First-principles data

## tetragonal AlAu5Mn (P4/mmm, no. 123)
DFT-PBEsol results
K0: 140 GPa

## monoclinic InAlK2Sb2 (Cm, no. 8)
DFT-HSE06 results
K0: 23 GPa

## rhombohedral In4CdMgSe8 (R3m, no. 160)
PET-OMat-S (machine-learned potential) results
K0: 49 GPa

## hexagonal Hg3Ru2Y (P6/mmm, no. 191)
DFT-r2SCAN results
K0: 116 GPa

## tetragonal U3Si (I4/mmm, no. 139)
MACE-MPA-0 (machine-learned potential) results
K0: 152 GPa
lab value: U3Si (I4/mcm): bulk modulus 101.8 GPa

## K2HgSiSe4 (I-42m), on the lattice of K2HgGeSe4
DFT-r2SCAN results
K0: 23 GPa

## YTi2Co3 (P4/mmm)
MACE-MPA-0 (machine-learned potential) results
K0: 125 GPa

## tetragonal Al2CdTe4 (P-42m, no. 111)
DFT-PBEsol results
K0: 33 GPa

## monoclinic Hg2PdCs2Cl8 (C2/m, no. 12)
rVV10 results
K0: 17 GPa

## PtIn4 (Im-3m)
DFT-HSE06 results
K0: 66 GPa

## rhombohedral Hg3MgS2Se2 (R3m, no. 160), fixed MgCd3S2Se2 cell
DFT-PBEsol results
K0: 59 GPa

## NiAs-type SnIr (P6_3/mmc, no. 194)
MACE-MPA-0 (machine-learned potential) results
K0: 168 GPa

## Pt5AlGe (P4/mmm)
DFT-HSE06 results
K0: 225 GPa

## monoclinic Nb2W2C3 (C2/m, no. 12)
MACE-MPA-0 (machine-learned potential) results
K0: 252 GPa

## monoclinic CdAg2SiSe2Te2 (C2, no. 5)
MACE-MPA-0 (machine-learned potential) results
K0: 40 GPa

## RbLiCuSe2 (I-4m2)
SevenNet-0 (machine-learned potential) results
K0: 21 GPa

## WMn2AlB4 (Pmmm)
DFT-HSE06 results
remark: doubtful
K0: 119 GPa

## tetragonal OsRuLaSi2 (I-4m2, no. 119)
DFT-PBEsol results
K0: 143 GPa

## monoclinic NbTaY2O8 (P2, no. 3)
MACE-MPA-0+D3(BJ) (machine-learned potential) results
K0: 149 GPa

## La2GaTe (R-3m)
DFT-HSE06 results
K0: 53 GPa

## Pd6Ag2B (Fm-3m)
DFT-PBEsol results
K0: 176 GPa

## tetragonal HgLi8 (I4/mmm, no. 139)
PET-OMat-S (machine-learned potential) results
K0: 17 GPa

## trigonal CeCs2I6 (P-3m1, no. 164)
DFT-r2SCAN results
K0: 10 GPa

## tetragonal Mg3Ni2Mn (P4/mmm, no. 123)
MACE-MPA-0 (machine-learned potential) results
remark: not the ground state
K0: 68 GPa